Computed values

Task: estimate the evGW@r2SCAN result for CuIn₂LiSe₃Te in Cm.
Answer: computed Eg 0.95 eV

Q: What does r2SCAN+D3(BJ) give for GeK₂Na₂O₄ in C2/m?
A: The lowest ω_opt(Γ) (< 0 if imaginary) is -165.1 cm⁻¹, the average high-frequency dielectric constant is 3.394 and the static refractive index n(0) averaged over directions is 1.842.

Q: What does EV93 give for AcAgKScSe₄ in P2/m?
A: The average high-frequency dielectric constant is 6.700 and the static refractive index n(0) averaged over directions is 2.588.

Task: estimate the r2SCAN+D3(BJ) result for GaSe in C2/m.
Answer: highest Γ-point phonon frequency of the simulation cell 311.2 cm⁻¹

Task: estimate the vdW-DF3-opt1 result for Hf₂Pd in I4/mcm.
Answer: density of states N(E) averaged over approximately EF ± 0.2 eV 1.132 states/eV per atom

Q: What does hybrid DFT (HSE06) give for ordered CuGaS₀.₅Te₁.₅ in C2 (shear strain of +5.4% between the [100] and [010] directions) (remark: without LO-TO splitting)?
A: The top zone-centre optical mode is 319 cm⁻¹.

Q: What does DFT-PBEsol give for Ag₂SbTi in P4/mmm?
A: The Debye temperature from elastic constants is 284.9 K.

Q: What does hybrid DFT (HSE06) give for InAl3P2Sb2 in Amm2?
A: The computed Eg is 0.86 eV.

Q: What does DFT (r2SCAN) give for In3GaP4 in Pm?
A: The ΔEf is -0.39 eV atom⁻¹.

Q: What does HISS give for Al₂C in P3̄m1?
A: The density of states N(E) averaged over approximately EF ± 0.2 eV is 0.271 states/eV per atom.

Q: What does GW (G0W0@PBEsol) give for ScNbO₄ (scandium niobate) in C2/m?
A: The computed Eg is 5.08 eV.
As measured, ScNbO4 (monoclinic wolframite-type, P2/c) has a band gap of 4.8 eV (powder, UV-vis diffuse reflectance).

Task: estimate the DFT (r2SCAN) result for LiVTe2 in P63/mmc.
Answer: V/N 21.7 Å3/atom

Q: What does DFT-PBEsol give for BeZnTe2 in P-4m2 (+1.5% uniaxial strain along [001])?
A: The computed Eg is 1.46 eV.

Q: What does DFT (r2SCAN) give for Hg3Zn2Te5 in I-4m2 (+1.2% uniaxial strain along [001])?
A: The cell length a is 4.488 angstrom, the unit-cell edge length c is 32.43 angstrom, the theoretical density is 6.967 g cm⁻³, the mean nearest-neighbour distance is 2.738 angstrom, the distance from tellurium to the closest atom in its first coordination shell is 2.676 angstrom and the longest Te bond length in the first coordination shell is 2.837 angstrom.

Task: estimate the hybrid DFT (HSE06) result for D022 Ni₃W.
Answer: Debye temperature from elastic constants 421.1 K

Task: estimate the N12 result for zinc-blende CdSe in F-43m (-1.5% uniaxial strain along [110]).
Answer: strain energy 1.140 meV atom⁻¹ and σ_uniaxial (tensile > 0) -0.717 GPa